lithium manganese hydride Li2MnH4 (Cmmm, #65); HSE06; computed band-gap energy: 1.92 eV
Zr2Ni2Sn (P4/mbm); r2SCAN; computed band-gap energy: 0.00 eV
vacancy-ordered double perovskite Cs2TeCl6 (Fm-3m); r2SCAN+rVV10; computed band-gap energy: 2.76 eV; vs measured: optical gap = 3.15 eV (powder, 300 K, UV-vis absorption)
hafnium vanadium oxide HfVO4 (P2/c, #13); HSE06; computed band-gap energy: 2.78 eV
rubidium niobium arsenide Rb7NbAs4 (Pmn21, #31); r2SCAN+rVV10; computed band-gap energy: 1.32 eV; vs measured: band gap = 1.8 eV
YScO2(O2) (Cm, #8); HSE06; computed band-gap energy: 5.45 eV
strontium manganese nitride SrMnN2 (Pbca, #61); r2SCAN; computed band-gap energy: 0.00 eV
cesium sodium selenide CsNaSe (P4/nmm, #129); HSE06; computed band-gap energy: 3.10 eV
barium lanthanum fluoride BaLaF5 (C2/c, #15); G0W0 with spin-orbit coupling; computed band-gap energy: 11.41 eV
C4H7O4N7 (P-1, #2); HSE06; computed band-gap energy: 2.82 eV
SrAuGa (Imm2); r2SCAN; computed band-gap energy: 0.00 eV
CsSn2(AsO4)3 (R-3c, #167); HSE06; computed band-gap energy: 4.25 eV
PtO (P42/mmc); r2SCAN+rVV10; computed band-gap energy: 0.00 eV; vs measured: PtO (phase not stated): band gap = 1.3 eV (anodic passive film on the metal)
barium metatantalate (P-31m, #162); GW (G0W0@r2SCAN); computed band-gap energy: 6.67 eV; vs measured: BaTa2O6 (orthorhombic): band gap = 4.1 eV
calcite-type gallium borate; HSE06; computed band-gap energy: 6.26 eV
Li2B2Se5 (C2/c), start: r²SCAN; GW (G0W0@r2SCAN); computed band-gap energy: 2.93 eV
epsilon-indium sulfide; HSE06; computed band-gap energy: 1.39 eV; vs measured: In2S3 (I41/amd): band gap = 2.12 eV (powder, optical characterisation)
hafnium molybdenum oxide Hf2MoO6 (Pbcn, #60); HSE06; computed band-gap energy: 1.72 eV
silver copper sulfide (Cmcm, #63); HSE06; computed band-gap energy: 1.11 eV; vs measured: AgCuS (room-temperature orthorhombic (beta), Cmc21): band gap = 1.25 eV (powder, 300 K, diffuse reflectance)
Pb2TeS (R-3m, #166); HSE06; computed band-gap energy: 1.01 eV
Co13Ni3 (Amm2); r2SCAN; computed band-gap energy: 0.00 eV
potassium cobalt platinum sulfide K2CoPt2S4 (C2/m, #12); r2SCAN+U; computed band-gap energy: 1.04 eV
copper iron oxide CuFeO3 (Pmma, #51); r2SCAN+U; computed band-gap energy: 0.00 eV
silicon monoselenide (Pnma, #62); HSE06; computed band-gap energy: 0.41 eV